Simulation summary

| crystal | space group | case | expt. | theory | remark | result |
|---|---|---|---|---|---|---|
| Ti3HfCAs3 | R3m | - | - | PET-MAD-S 1.6 (machine-learned potential) | - | atomic volume 15.8 A^3/atom |
| cubic perovskite BaTiO3 | - | biaxially strained by -1.5% in the (110) plane | unstrained BaTiO3 (Pm-3m): volume 12.86 Å³/atom (diffraction) | GGA-PBEsol | - | atomic volume 12.3 A^3/atom |
| ZnCu2WO4 | P4/mmm | - | - | rev-vdW-DF2 | - | ρ 8.816 g/cm3; mean distance to the closest neighbouring atom 2.070 Å; lattice parameter a 3.857 Å; unit cell dimension c 5.576 Å; mean W-site bond distance (CN = 4) 2.251 Å |
| tetragonal WSi2 | I4/mmm | -2% uniaxial strain along [001] | unstrained WSi2 (I4/mmm): volume 13.48 Å³/atom (diffraction) | GGA-PBEsol | - | atomic volume 13.2 A^3/atom |
| zircon-type LuVO4 | I41/amd | +3% uniaxial strain along [001] | - | GGA-PBE | - | me* 1.18 m0 |
| ordered Zr0.5Ti0.5Si | P21/m | biaxially strained by +1% in the (010) plane | - | PBE+SOC | - | DOS within ~0.2 eV of EF 0.330 states/eV per atom |
| Hg2ZnS2Se | I-4m2 | - | - | GGA-PBEsol | - | ΔHf -0.37 eV atom⁻¹ |
| α-Ta2C | P-3m1 | biaxially strained by -2% in the (0001) plane | - | GGA-PBEsol | - | DOS within ~0.2 eV of EF 0.223 states/eV per atom; mean Fermi speed 4.166 10⁵ m/s; total energy per atom referenced to zero strain 21.45 meV/atom; average of the two in-plane principal stresses (tension taken as positive) -12.48 GPa |
| tetragonal CaTiO3 | I4/mcm | biaxially strained by +2.4% in the (001) plane | - | rigid-ion Morse (force field) | - | total energy per atom referenced to zero strain 10.46 meV/atom; average of the two in-plane principal stresses (tension taken as positive) 5.963 GPa |
| Mg7MnAs4 | P-42m | at 1 GPa | - | GGA-PBE | - | DOS within ~0.4 eV of EF 0.496 states/eV per atom; spin polarisation in the vicinity of the Fermi level -28.35 %; maximum site-projected spin moment 3.299 Bohr magnetons |
| Na4AuFeO5 | Cmcm | - | - | PBE+U | - | lattice parameter a 9.694 Å; lattice parameter b 5.897 Å; unit cell dimension c 10.56 Å |
| V6SnSb | Pm-3 | -2% biaxial strain in the (110) plane | - | GGA-PBE | - | DOS within ~0.2 eV of EF 0.971 states/eV per atom; total energy per atom referenced to zero strain 10.07 meV/atom; average of the two in-plane principal stresses (tension taken as positive) -5.292 GPa |
| stannite Cu2ZnSnSe4 | - | - | Cu2ZnSnSe4 (I-4): formation enthalpy -392 kJ/mol, or -0.5079 eV/atom (calorimetry of direct synthesis from the elements) | PET-MAD-S 1.6 (machine-learned potential) | - | ΔHf -0.48 eV atom⁻¹ |
| ordered Sn0.25Ge0.5Si0.25O2 | Cmm2 | - | - | PET-MAD-S 1.6 (machine-learned potential) | - | modulus of rigidity (Hill average) 142.5 GPa; Young's modulus E in the Hill approximation 357.5 GPa |
| Al4P3As | Pm | - | - | RPBE+D3 | doubtful: it includes the strain energy of another functional's geometry | ΔHf -0.60 eV atom⁻¹ |
| Hf2NiCu | Amm2 | +1% biaxial strain in the (001) plane, other dimensions held | - | SevenNet-0 (machine-learned potential) | - | total energy per atom referenced to zero strain 2.486 meV/atom; average of the two in-plane principal stresses (tension taken as positive) 2.376 GPa |